Within HSE06 hybrid DFT, Ge incorporated on the Al sublattice (5-fold site) in CaPt₄Al₆ in P-6m2, hexagonal (1 out of 18) is found to have a DOS near EF (about ±0.4 eV) of 0.304 states/eV per atom. A neutral As vacancy in a sheet of AsSe2 (30-atom cell, Se-rich) was studied in DFT-LDA (remark: doubtful: it includes the strain energy of another functional's geometry), where its formation energy equals 2.2 eV. The (010) surface of Ga2AlPAs2 in Imm2 (7.9 Å film) was studied in vdW-DF2, where its ionization potential equals 5.3 eV. Within r2SCAN+D3(BJ), an isolated sheet of 2H-niobium ditelluride in P6₃/mmc, hexagonal (2 layers thick) is found to have a WF of 5.2 eV. A neutral vacancy on the Mn sublattice (next to 2 Mn and 10 Pt) in Mn₃Pt₅ in P2/m, monoclinic (supercell of 32 atoms) was studied in DFT (PBEsol), where its DOS near EF (about ±0.4 eV) equals 0.723 states/eV per atom, its spin polarisation near the Fermi level equals 3.44 %, its net spin magnetization integrated over the cell equals 4.012 μ_B and its largest local magnetic moment (spin contribution) equals 3.619 μ_B. A neutral O interstitial in Ba3FeSn2O9 in P-3m1 (30-atom cell, from the pure elements) was studied in DFT (PBEsol), where its formation energy equals 1.4 eV. Pt substituting for Zn (site 2 of 2) in ZnAs2 in P21/c (1 in 8) was studied in r2SCAN meta-GGA, where its a equals 9.101 Å, its unit-cell parameter b equals 7.726 Å, its cell length c equals 8.109 Å, its doped-site bond distance d_avg, averaged over the 4 nearest neighbours equals 2.431 Å and its ΔV_atom/V_atom equals -0.462 %. Within DFT (PBEsol), ordered Rb₀.₅Na₀.₅PbSb₀.₇₅As₀.₂₅ in Cm, monoclinic is found to have a formation enthalpy of -0.2 eV/atom. the FePdNi₄(110) surface in C2/m, monoclinic (d_slab = 12.8 Å) was studied in DFT (PBEsol), where its net spin moment equals 1.0 Bohr magnetons per atom. Within rVV10, an isolated sheet of titanium disulfide (TiS₂) in P6₃mc, hexagonal (2 layers thick) (remark: doubtful: the smearing may have much effect on the result) is found to have an EA of 5.9 eV. When undoped MgGeO3 (Pbca) is measured, the optical gap is 5.68 eV (polycrystal, 295 K, diffuse reflectance). Within HSE06 hybrid DFT, Lu substituting for Mg in post-perovskite MgGeO3 in Cmcm (1 in 6) is found to have a calculated widest DOS gap near the Fermi level EF of 3.965 eV and a calculated HOMO-LUMO energy gap ΔEHL of 0.000 eV. Within r2SCAN+D3(BJ)-ATM, a neutral Nb-on-Sn antisite in Nb5SnGe2 in Fmmm (32-atom cell) is found to have a DOS near EF (about ±0.4 eV) of 0.473 states/eV per atom. Within HISS, C incorporated on the O sublattice in Ba₂YSnO₆ in Fm-3m, cubic (16.7% C substitution) is found to have a DOS near EF (about ±0.4 eV) of 0.254 states/eV per atom. Within r2SCAN+rVV10, Fe substituting for Hf (15-fold site) in Hf5Si3 in P63/mcm (1 in 20) (remark: doubtful: it includes the strain energy of another functional's geometry) is found to have an energy of substitution of 2.4 eV. Within HISS, an isolated sheet of SrGe₂P₂ in R-3m, rhombohedral (2 layers thick) is found to have a calculated Eg^dir of 0.652 eV. Within vdW-DF-C09, Cr₂CoIrC in C2/m, monoclinic is found to have a DOS near EF (about ±0.4 eV) of 0.988 states/eV per atom. Within DFT (PBEsol), the (0001) surface of PuCl3 in P63/m (6.2 Å film) is found to have a largest local magnetic moment (spin contribution) of 4.858 μ_B. A neutral vacancy on the Rh sublattice in Ti₂RhC in R-3m, rhombohedral (28-atom supercell, elemental reference states) was studied in r2SCAN-L (remark: doubtful: it includes the strain energy of another functional's geometry), where its formation energy equals 2.3 eV. Within HSE06 hybrid DFT, Be2Pb2PAs3 in C2 is found to have a calculated band-gap energy of 0.5 eV. A neutral Mn-on-Al antisite (site 2 of 2) in MnRu₅Al₄ in P4/mmm, tetragonal (40-atom supercell, elemental reference states) was studied in r2SCAN meta-GGA, where its formation energy equals 0.8 eV. Within r2SCAN+rVV10, Cd incorporated on the Al sublattice (site 3 of 3) in Ca₂Ag₄Al₅ in Fmmm, orthorhombic (1 out of 15) is found to have a DOS near EF (about ±0.4 eV) of 0.297 states/eV per atom. Al incorporated on the Si sublattice in Ti₄Si₂CN in P-3m1, trigonal (1 out of 8) was studied in r2SCAN+D3(BJ), where its DOS near EF (about ±0.4 eV) equals 0.385 states/eV per atom. Within HISS, Hf₄Ni₇PdSn₄ in P-43m, cubic is found to have a calculated band-gap energy of 0.0 eV. Within r2SCAN meta-GGA, the ScTa₂Ga₄(101) surface in I4/mmm, tetragonal (d_slab = 4.2 Å) is found to have an E_surf of 1.6 J/m2. Within r2SCAN+D3(BJ)-ATM+SOC, the Sr₄SnP(101) surface in P4/mmm, tetragonal (d_slab = 4.4 Å) is found to have a WF of 2.2 eV. A neutral Al-on-In antisite (site 5 of 5) in In₅AlP₅As in Cm, monoclinic (36-atom supercell, elemental reference states) was studied in optB88-vdW (remark: doubtful: it includes the strain energy of another functional's geometry), where its formation energy equals -1.0 eV. Within r2SCAN+rVV10, the Pd₃Ni₃Ge₂Si(10-10) surface in P-62m, hexagonal (d_slab = 10.7 Å) is found to have a DOS near EF (about ±0.2 eV) of 0.404 states/eV per atom. Within HSE06 hybrid DFT, the vacancy-ordered double perovskite potassium hexachlorotitanate(111) surface in Fm-3m, cubic (d_slab = 22.5 Å) is found to have a nearest-neighbor distance averaged over all atoms of 2.580 Å, an extent of the slab's atomic coordinates along the surface normal of 19.93 Å and a minimum distance between any two atoms of 2.314 Å. An isolated sheet of manganese disulfide (MnS₂) in P6₃mc, hexagonal (4 layers thick) was studied in MS1 (remark: doubtful), where its EA equals 5.6 eV. Sc incorporated on the Hf sublattice in HfNbWC₃ in P3m1, trigonal (1 out of 4) was studied in r2SCAN meta-GGA, where its a equals 3.175 Å, its cell length c equals 7.758 Å, its doped-site bond distance d_avg, averaged over the 6 nearest neighbours equals 2.289 Å and its ΔV_atom/V_atom equals 0.077 %. Pb incorporated on the As sublattice (site 1 of 2) in ordered RbAsS₀.₅Se₁.₅ in P1, triclinic (1 out of 8) was studied in r2SCAN50 (remark: doubtful), where its calculated widest DOS gap near the Fermi level EF equals 3.469 eV. Within r2SCAN meta-GGA, Zn2SiGeP4 in I-4 is found to have a formation enthalpy of -0.3 eV/atom.